Simulation summary

We ran PBE+D3 on Ga2BSbP2 (space group P1) and found that its reciprocal of the direction-averaged inverse hole effective mass is 0.188 mₑ.
When cubic NaCu3TiSe4 (space group P-43m, no. 215) is calculated with DFT (PBE), the lattice parameter a is 5.919 Å, the mass per unit volume is 4.624 g/cm³, the mean NN distance is 2.470 Å and the average distance from Cu to its 4 nearest neighbors is 2.511 Å.
We ran DFT (PBE) on the (100) surface of TaNO (space group C2/m) (18.7 Å film) and found that its E_vac − E_VBM is 6.8 eV.
When C at the N position (next to 1 In, 2 Sc and 3 Y) in tetragonal ordered YSc0.5In0.5N2 (space group I-4m2, no. 119) (substituted fraction x = 1/16) is calculated with MACE-MPA-0+D3(BJ) (machine-learned potential), the substitution energy is 3.4 eV.
When a (100)-oriented orthorhombic Au3In surface (space group Pmmn, no. 59) (t_film = 7.0 Å) is calculated with DFT-LDA, the work function Φ is 5.1 eV.
We ran r²SCAN+rVV10 on ScZrGa2Ge2 (space group C2) and found that its D(E) averaged from about 0.4 eV below to about 0.4 eV above EF is 0.394 states/eV per atom.
We ran DFT (PBEsol) on a (100)-oriented tetragonal NiZnAl4 surface (space group I422, no. 97) (t_film = 6.0 Å) and found that its work function Φ is 4.4 eV.
We ran DFT (PBEsol) on Sn at the Ti position (site 2 of 2) in rhombohedral MnFeTi2O6 (space group R3, no. 146) (substituted fraction x = 1/8) (remark: not the ground state) and found that its D(E) averaged from about 0.4 eV below to about 0.4 eV above EF is 0.416 states/eV per atom, its electron spin polarization in an energy window around EF is -63.62 %, its net spin magnetic moment per cell is 36 μB and its max. atomic spin moment ms is 3.828 μB.
When Se at the Sb position in tetragonal MgAgSb (magnesium silver antimonide) (space group I-4m2, no. 119) (biaxial ε∥ = +1.2% on (001), doping level 1/8) is calculated with DFT (PBEsol), the lattice parameter a is 4.631 Å, the length of lattice vector c is 6.334 Å, the mean dopant–neighbour distance over the 4 closest atoms is 2.831 Å and the relative change in volume per atom is -0.520 %.
Experimentally, SiO2 (P3221) has a volume of 12.54 Å³/atom (diffraction). We ran non-SCC DFTB (tight binding) on low quartz (silica) and found that its atomic volume is 12 Å^3/atom.
When a (001) film of Cr (about 10 Å thick, with Ni for the outermost Cr) is calculated with DFT-LDA, the D(E) averaged from about 0.2 eV below to about 0.2 eV above EF is 1.336 states/eV per atom and the max. atomic spin moment ms is 0.000 μB.
Experimentally, Ga3Te2Se (alloy, C2/m) has a band gap of 1.78 eV (nanostructure, room-temperature photoluminescence). When Ga3Te2Se (space group C2/m) is calculated with rSCAN, the calculated width of the largest electronic gap close to EF is 1.157 eV and the calculated E_gap (HOMO-LUMO) is 1.157 eV.
In the lab, CuZr2 (I4/mmm) shows a formation enthalpy of -32.85 kJ/mol (high-temperature calorimetry). When tetragonal CuZr2 (space group I4/mmm, no. 139) is calculated with DFT (PBEsol), the ΔEf is -0.1 eV per atom.
We ran HSE06 hybrid DFT on ScAl2GaO6 (space group R3) (remark: doubtful: it includes the strain energy of another functional's geometry) and found that its energy of mixing ΔE_mix (reference states: Sc3GaO6 and Al3GaO6, both in space group R3) is 27.46 meV atom⁻¹.
We ran DFT (PBE) on a neutral O self-interstitial in rhombohedral Li2Co3NbO8 (space group R-3m, no. 166) (relative to the pure elements, supercell of 28 atoms) (remark: doubtful: it includes the strain energy of another functional's geometry) and found that its defect formation enthalpy ΔHf is 1.7 eV.
When N at the O position (6-fold site) in A-type yttrium oxide (biaxial ε∥ = +1% on (0001), doping level 1/18) is calculated with DFT (PBE), the net spin magnetic moment per cell is 1.004 μB and the max. atomic spin moment ms is 0.509 μB.
When P at the Se position (site 2 of 3) in a sheet of Sn3S2Se3Te (substituted fraction x = 1/9) is calculated with DFT (PBE), the lattice parameter a is 3.800 Å, the unit cell dimension b is 20.06 Å, the out-of-plane distance between the outermost atoms is 3.628 Å, the mean dopant–neighbour distance over the 3 closest atoms is 2.591 Å and the change in the in-plane area per atom is -1.263 %.
When Co substituting for Cu in Cu3Sn (space group P63/mmc) (5.56% Co) is calculated with DFT (PBEsol), the D(E) averaged from about 0.4 eV below to about 0.4 eV above EF is 0.363 states/eV per atom and the electron spin polarization in an energy window around EF is -5.79 %.
We ran DFT-LDA on a nanosheet of monoclinic ordered GeS0.5Se0.5 (space group P21/m, no. 11) (thickness of 3 layers) (remark: doubtful) and found that its me* is 0.31 mₑ.
We ran SCAN on a (11-20)-oriented rhombohedral AlGaMgO4 surface (space group R3m, no. 160) (t_film = 7.9 Å) and found that its E_vac − E_VBM is 6.1 eV.
We ran PET-OMAD-S (machine-learned potential) on Ga2Al2Sb3As (space group Pm) and found that its ΔEf is -0.2 eV per atom.
When Zn at the Ga position in trigonal ordered In0.75Ga0.25Se0.75S0.25 (space group P3m1, no. 156) (substituted fraction x = 1/4) is calculated with DFT-LDA (remark: doubtful: the moment doesn't fit the electron count, so bands are partly filled on this k-mesh), the net spin magnetic moment per cell is 0.549 μB and the max. atomic spin moment ms is 0.050 μB.
We ran DFT (PBE) on a neutral N self-interstitial in monoclinic YSc5N6 (space group C2/m, no. 12) (relative to the pure elements, supercell of 24 atoms) and found that its defect formation enthalpy ΔHf is 2.9 eV.
We ran PBE+D3 on monoclinic ordered Mg0.2Cd0.8O (space group Cm, no. 8) (remark: doubtful: the gap is so narrow that the bands may be crossed or inverted) and found that its calculated bandgap energy is 0.1 eV.
We ran HSE06 hybrid DFT on the (10-10) surface of Al5GaN6 (space group P31m) (4.7 Å film) and found that its E_vac − E_VBM is 6.1 eV.
When a nanosheet of monoclinic ordered W0.5Mo0.5S1.5Se0.5 (space group Cm, no. 8) (1 ML) is calculated with HSE06 hybrid DFT (remark: doubtful), the E_vac − E_VBM is 5.8 eV.
We ran DFT (PBEsol) on a (110)-oriented L10 NiZn surface (t_film = 5.7 Å) and found that its work function Φ is 4.6 eV.
As measured, bulk AgInTe2 (I-42d) has a smallest direct gap of 1.12 eV (300 K, absorption). We ran HSE06@PBE on the (110) surface of AgInTe2 (space group I-42d) (9.0 Å film) and found that its calculated min. direct gap is 1.804 eV.
We ran r2SCAN meta-GGA on monoclinic VWO4 (space group Pc, no. 7) and found that its total magnetic moment per atom is 0.2 μB per atom.
When a nanosheet of monoclinic MoReSe4 (space group Cm, no. 8) (1 ML) is calculated with r²SCAN+rVV10, the work function Φ is 4.5 eV.
When bulk NbN (Fm-3m) is measured, the band gap is 0 eV (a metal, no gap). We ran HSE06 hybrid DFT on the (110) face of tetragonal NbN (niobium nitride) (space group I41md, no. 109) (t_film = 5.1 Å) and found that its calculated bandgap energy is 0.6 eV.
When the (10-10) face of trigonal LiGaS2 (lithium thiogallate) (space group P-3m1, no. 164) (t_film = 9.2 Å) is calculated with PBE+D3(BJ), the EA is 4.6 eV.